Calculated properties

O3Y2 (P2_1/m)
functional: SevenNet-l3i5+D3(BJ) (machine-learned potential)
volume per atom: 13.8 A^3/atom
experiment: O3Y2 (Ia-3): volume 14.87 Å³/atom (diffraction)

AlGa3In2P6 (Cm)
functional: PET-OMat-S (machine-learned potential)
volume per atom: 22.6 A^3/atom